DFT results

[the RPA on formation and cohesion (on PBEsol's orbitals)] hexagonal BaLiSb [P63/mmc, hexagonal]: RPA-calculated E_form = -1.11 eV per atom, cohesive energy E_coh from ACFDT-RPA = 3.09 eV per atom
[the RPA on formation and cohesion (on PBE's orbitals)] rocksalt zirconium nitride: RPA-calculated E_form = -1.83 eV per atom, cohesive energy E_coh from ACFDT-RPA = 7.18 eV per atom [experimental value: formation enthalpy = -365.3 kJ/mol (298 K, NIST-JANAF thermochemical tables), cohesive energy = 7.25 eV per atom (NaCl type)]
[the RPA on formation and cohesion (on PBEsol's orbitals)] orthorhombic Ag3Sb [Pmmn, orthorhombic]: RPA-calculated E_form = 0.03 eV per atom, cohesive energy E_coh from ACFDT-RPA = 2.67 eV per atom [experimental value: formation enthalpy = 1.13 kJ/mol (powder, EMF of galvanic cells)]
[the RPA on formation and cohesion (on PBE's orbitals)] rhombohedral cadmium cyanamide [R-3m, rhombohedral]: RPA-calculated E_form = 0.13 eV per atom, cohesive energy E_coh from ACFDT-RPA = 4.26 eV per atom
[the RPA on formation and cohesion (on PBEsol's orbitals)] cubic AgCu4Zr [F-43m, cubic] (remark: from hcp Zr): RPA-calculated E_form = -0.17 eV per atom
[the RPA on formation and cohesion (on PBEsol's orbitals)] hexagonal AsCuSr [P63/mmc, hexagonal] (remark: from grey As): RPA-calculated E_form = -0.92 eV per atom
[the RPA on formation and cohesion (on PBEsol's orbitals)] YScPt2 [Pmmn]: RPA-calculated E_form = -1.23 eV per atom
[the RPA on formation and cohesion (on PBEsol's orbitals)] orthorhombic Be2Rh [Cmcm, orthorhombic]: RPA-calculated E_form = -0.58 eV per atom, cohesive energy E_coh from ACFDT-RPA = 4.51 eV per atom